Experiment gives RuSb2 (Pnnm) a = 5.951, b = 6.674, c = 3.179 Å (diffraction, on the paper's own axes) and a density of 9.063 g/cm³ (loellingite, 298 K). With DFT-PBE, we obtain for marcasite-type ruthenium diantimonide a unit cell dimension a of 6.018 Å, a lattice parameter b of 6.743 Å, a unit cell dimension c of 3.224 Å, a theoretical density of 8.748 g cm⁻³, an average nearest-neighbour interatomic distance of 2.649 Å and a shortest Ru–neighbor distance in the first coordination shell of 2.649 Å.

Calculations on TiGeSi2O8 in P3m1, #156 (at a pressure of 20 GPa) with DFT (r2SCAN) yield a unit cell dimension a of 5.149 Å, a unit cell dimension c of 8.993 Å, a theoretical density of 2.450 g cm⁻³, an average nearest-neighbour interatomic distance of 1.599 Å, a shortest Si–neighbor distance in the first coordination shell of 1.554 Å and a distance from Si to its farthest first-shell neighbor of 1.563 Å.

Calculations on Cs2ZrF4Br2 in P4/mmm, #123 with DFT-PBE yield a unit cell dimension a of 4.518 Å, a unit cell dimension c of 12.34 Å, a theoretical density of 3.910 g cm⁻³, an average nearest-neighbour interatomic distance of 2.630 Å, a shortest Zr–neighbor distance in the first coordination shell of 1.982 Å and a distance from Zr to its farthest first-shell neighbor of 1.982 Å.

Calculations on AuFeV2O7 in C2, #5 (+0.5% biaxial strain parallel to (001)) with DFT-PBE yield a unit cell dimension a of 7.306 Å, a lattice parameter b of 8.294 Å, a unit cell dimension c of 5.081 Å, a theoretical density of 5.253 g cm⁻³, an average nearest-neighbour interatomic distance of 1.785 Å and a shortest V–neighbor distance in the first coordination shell of 1.683 Å.

With DFT (r2SCAN), we obtain for K2Y2S3O in Pm a unit cell dimension a of 6.746 Å, a lattice parameter b of 3.885 Å, a unit cell dimension c of 7.671 Å, a theoretical density of 3.189 g cm⁻³, an average nearest-neighbour interatomic distance of 2.649 Å and a conventional unit-cell parameter β of 107.5 degrees.

Calculations on LiCaAlAs2 in Pmmm, #47 with DFT-PBE yield a unit cell dimension a of 3.974 Å, a lattice parameter b of 5.099 Å, a unit cell dimension c of 6.642 Å, a theoretical density of 2.762 g cm⁻³ and an average nearest-neighbour interatomic distance of 2.678 Å.

Calculations on Sr2TiNbO6 in P4/mmm, #123 (under uniaxial strain of +0.8% in the [001] direction) with DFT-PBEsol yield a unit cell dimension a of 3.953 Å, a unit cell dimension c of 7.983 Å, a theoretical density of 5.484 g cm⁻³, an average nearest-neighbour interatomic distance of 2.125 Å, a shortest O–neighbor distance in the first coordination shell of 1.977 Å and a distance from O to its farthest first-shell neighbor of 2.010 Å.

Calculations on PtSn4-type IrSn4 (-0.75% biaxial strain parallel to (001)) with DFT (r2SCAN) yield a unit cell dimension a of 6.296 Å, a lattice parameter b of 11.58 Å, a unit cell dimension c of 6.320 Å, a theoretical density of 9.618 g cm⁻³, an average nearest-neighbour interatomic distance of 2.751 Å and a shortest Ir–neighbor distance in the first coordination shell of 2.751 Å.

Calculations on Sr2Sc2CAs2 in P-6m2 with DFT-PBEsol yield a unit cell dimension a of 4.011 Å, a unit cell dimension c of 12.47 Å, a theoretical density of 4.080 g cm⁻³ and an average nearest-neighbour interatomic distance of 2.642 Å.

With PBE+U, we obtain for Tl2MnGe2O6 in Fdd2 a unit cell dimension a of 8.148 Å, a lattice parameter b of 24.84 Å and a unit cell dimension c of 7.801 Å.

In the lab, unstrained Cu2FeSnS4 (stannite, I-42m) shows a density of 4.4 g/cm³ (mineral specific gravity). Calculations on Cu2FeSnS4 in Fmm2 (+3% biaxial strain in the (001) plane) with DFT-PBE yield a unit cell dimension a of 7.960 Å, a lattice parameter b of 7.969 Å, a unit cell dimension c of 10.33 Å, a theoretical density of 4.359 g cm⁻³, an average nearest-neighbour interatomic distance of 2.342 Å and a shortest Fe–neighbor distance in the first coordination shell of 2.309 Å.

With DFT-PBE, we obtain for NiAgAl3 in P3m1, #156 (+1.2% biaxial strain parallel to (0001)) a unit cell dimension a of 4.275 Å, a unit cell dimension c of 15.36 Å, a theoretical density of 5.074 g cm⁻³, an average nearest-neighbour interatomic distance of 2.470 Å, a shortest Al–neighbor distance in the first coordination shell of 2.363 Å and a distance from Al to its farthest first-shell neighbor of 2.969 Å.